Simulation summary

Task: estimate the DFT (PBEsol) result for niobium monotelluride (NbTe) (space group #187) (remark: without LO-TO splitting).
Answer: maximum zone-center phonon frequency (no LO-TO splitting) 239 1/cm

Q: What does r2SCAN meta-GGA give for Pt9AlGa2 (space group P-3m1)?
A: The theoretical band gap E_g is 0.00 eV.

Q: What does MACE-MPA-0 (machine-learned potential) give for SrYO₄ (space group #8)?
A: The atomic volume is 15.3 A^3/atom.

Task: estimate the HSE06 hybrid DFT result for Zr₃Au (space group #123).
Answer: density of states within about 0.2 eV of the Fermi energy 0.594 states/eV per atom and ⟨v_F⟩ 3.184 10⁵ m/s

Q: What does r2SCANh give for CsZnP (space group #194)?
A: The theoretical band gap E_g is 1.18 eV.

Q: What does DFT (PBEsol) give for GaB₃As₄ (space group #164)?
A: The theoretical band gap E_g is 0.00 eV.

Q: What does PET-OMat-S (machine-learned potential) give for Hf₂ZrMoC₄ (space group #47)?
A: The E_form is -0.72 eV per atom.

Q: What does HISS+SOC give for Pb₂HfTiO₆ (space group #44)?
A: The lowest q = 0 optical phonon frequency ν_opt (minus sign if imaginary) is 48.90 1/cm.

Task: estimate the BLYP result for Ca₂Rh₃P (space group #166).
Answer: density of states within about 0.2 eV of the Fermi energy 0.541 states/eV per atom

Q: What does LAK give for α-potassium bifluoride?
A: The E_form is -2.48 eV per atom.
Experimentally, it has a formation enthalpy of -221.72 kcal/mol, or -2.4037 eV/atom (α, 298 K).

Q: What does DFT (PBEsol) give for Pd₂Cl₅F₃ (space group #8) (biaxial ε_∥ = -1.2%, (001) plane) (remark: doubtful: the gap is so narrow that the bands may be crossed or inverted)?
A: The theoretical band gap E_g is 0.12 eV.

Q: What does r2SCAN meta-GGA give for Ga2Te3 (space group P21/m)?
A: The E_form is -0.31 eV per atom.
In the lab, Ga2Te3 (α, F-43m) shows a formation enthalpy of -0.495 eV/atom.

Task: estimate the HSE06 hybrid DFT result for VMo₂ (space group #12) (remark: without LO-TO splitting).
Answer: maximum zone-center phonon frequency (no LO-TO splitting) 300 1/cm

Q: What does r2SCAN meta-GGA give for Cd₂Mg₃ZnS₆ (space group #1)?
A: The bulk modulus B_0 is 62 GPa.

Q: What does HISS give for magnesium tungstate (MgWO₄) (space group #88)?
A: The theoretical minimum direct energy gap is 5.273 eV.
As measured, MgWO4 (wolframite, monoclinic, P2/c) has a band gap of 4.06 eV.

Q: What does DFT (PBEsol) give for dicalcium cuprate (Ca₂CuO₃) (space group #71) (-2% uniaxial strain parallel to [100])?
A: The atomic volume is 12.0 A^3/atom.
In the lab, unstrained Ca2CuO3 (Immm) shows a volume of 12.56 Å³/atom (diffraction).

Q: What does DFT (PBEsol) give for CsRbSn2O3 (space group R-3m) (-2.4% biaxial strain in the (10-10) plane)?
A: The lowest q = 0 optical phonon frequency ν_opt (minus sign if imaginary) is 35.98 1/cm.

Q: What does r2SCAN meta-GGA give for LiAuS (space group Cmme)?
A: The atomic volume is 19.2 A^3/atom.
Experimentally, LiAuS (Fddd) has a volume of 18.69 Å³/atom (153 K, diffraction).

Q: What does rVV10 give for GeBi₄Te₇ (space group #164) (biaxial ε_∥ = -3%, (0001) plane)?
A: The lowest q = 0 optical phonon frequency ν_opt (minus sign if imaginary) is 15.32 1/cm.

Q: What does PET-OMat-S (machine-learned potential) give for Mg₄SnSe₂Te₃ (space group #160) (biaxial ε_∥ = +2%, (0001) plane)?
A: The lowest q = 0 optical phonon frequency ν_opt (minus sign if imaginary) is 41.87 1/cm.

Q: What does rev-vdW-DF2 give for Zr2Ru (space group P-3m1)?
A: The density of states within about 0.2 eV of the Fermi energy is 1.164 states/eV per atom.

Task: estimate the HSE06 hybrid DFT result for KTlCu₄Nb₂S₈ (space group #6) (biaxial ε_∥ = +2%, (100) plane).
Answer: theoretical minimum direct energy gap 2.500 eV

Task: estimate the DFT-LDA result for Sc₂GaAlN₄ (space group #12) (remark: doubtful: it includes the strain energy of another functional's geometry).
Answer: E_form -1.58 eV per atom

Q: What does r2SCAN meta-GGA give for MgTaRu₂ (space group #225)?
A: The atomic volume is 15.1 A^3/atom.

Q: What does r2SCAN meta-GGA give for Zn₅S₂SeTe₂ (space group #8)?
A: The theoretical band gap E_g is 1.54 eV.

Q: What does BEEF-vdW give for Co₂PtNiAl₂ (space group #99)?
A: The total magnetic moment per atom is 0.24 μ_B/atom.

Task: estimate the DFT (PBEsol) result for LiLuTe₂ (space group #156).
Answer: static dielectric constant κ 14.0

Q: What does HSE06 hybrid DFT give for CsRbHfCl4Br2 (space group I-4m2)?
A: The crystal density is 3.768 g/cc, the mean NN distance is 2.788 Å, the cell length a is 7.580 Å, the c-axis length is 10.71 Å, the mean interatomic distance between rubidium and its 12 nearest neighbouring atoms is 3.794 Å and the mean interatomic distance between cesium and its 12 nearest neighbouring atoms is 3.794 Å.

Q: What does MS2 give for GaAlPSb (space group Pmc21) (remark: doubtful: it includes the strain energy of another functional's geometry)?
A: The E_form is -0.32 eV per atom.

Q: What does DD-r2SCANH give for YAgTe₂ (space group #19)?
A: The theoretical minimum direct energy gap is 1.465 eV.

Task: estimate the r2SCAN meta-GGA result for LuRh₃B₂ (space group #191).
Answer: lowest q = 0 optical phonon frequency ν_opt (minus sign if imaginary) 71.40 1/cm, ρ_ph(300 K) in the ab plane 92.74 μΩ-cm, c-axis resistivity due to electron-phonon scattering at 300 K 16.39 μΩ-cm, dimensionless electron–phonon coupling λ_el-ph 0.908 and electronic MFP λ_e (T = 300 K) 4.435 nm

Q: What does r2SCAN meta-GGA give for Zn4SSe3 (space group Cm) (-1.5% biaxial strain in the (001) plane)?
A: The strain energy per atom is 3.291 meV atom⁻¹ and the avg. in-plane stress (+ = tension) is -1.624 GPa.